Simulation summary

## osmium in P6_3/mmc, under uniaxial strain of +2% in the [11-20] direction
GGA-PBEsol results
volume: 14.1 Å³/atom
expt.: unstrained Os (P63/mmc): volume = 13.98 Å³/atom (diffraction)

## AuBiOSe in R3m
GGA-PBEsol results
density: 10.89 g/cm³
mean distance to the nearest neighbour: 2.486 Å
lattice constant a: 3.957 Å
lattice constant c: 16.90 Å
mean distance from the O site to its 6 nearest neighbours: 2.614 Å

## Al2AsSb in R3m, under uniaxial strain of -2% in the [11-20] direction
r²SCAN results
remark: without LO-TO splitting
highest zone-center phonon frequency: 364 cm-1

## MnCo3 in Pm-3m, on the lattice of IrCo3
GGA-PBE results
net magnetic moment: 1.82 μB/atom
expt.: unstrained Co0.75Mn0.25 (alloy, Fm-3m): saturation moment per atom = 0.5 μB (magnetisation)

## NaZnAs in P4/nmm
PET-OMAD-S (machine-learned potential) results
formation energy: -0.40 eV/atom

## In2TeSe in R3m
LDA results
bulk modulus: 28 GPa

## cubic double perovskite Ba2BiSbO6
GGA-PBE results
volume: 16.2 Å³/atom
expt.: volume = 15.79 Å³/atom (diffraction)

## GeSiO4 in C222_1
optB88-vdW results
remark: doubtful: it includes the strain energy of another functional's geometry
formation energy: -2.19 eV/atom

## NiPt in P3m1, biaxial ε∥ = +0.8%, (11-20) plane
GGA-PBE results
net magnetic moment: 0.50 μB/atom
expt.: unstrained Ni0.5Pt0.5 (alloy, Fm-3m): saturation moment per atom = 0.22 μB (average moment per atom)

## cesium monosilicide in I4_1/acd, biaxial ε∥ = +1.5%, (100) plane
GGA-PBE results
mean electron effective mass: 0.47 m_e

## SnPb2Si3Ge6 in P31m
r²SCAN results
volume: 25.8 Å³/atom

## Co4Al3Si in R3, +1.6% (0001) biaxial strain, out-of-plane dimension fixed
GGA-PBE results
net magnetic moment: 0.23 μB/atom

## chalcopyrite AGS, +2% (001) biaxial strain, out-of-plane dimension fixed
GGA-PBE results
mean electron effective mass: 0.13 m_e

## WSSe, sheet
GGA-PBEsol results
remark: doubtful
electron affinity: 3.29 eV

## aluminum thiophosphate in I222, biaxial ε∥ = +0.8%, (001) plane
rev-vdW-DF2 results
energy relative to the unstrained cell: 0.510 meV/atom
mean in-plane stress, positive in tension: 0.468 GPa

## ScAl3N4 in P3m1, P = 8 GPa
GGA-PBEsol results
volume: 10.9 Å³/atom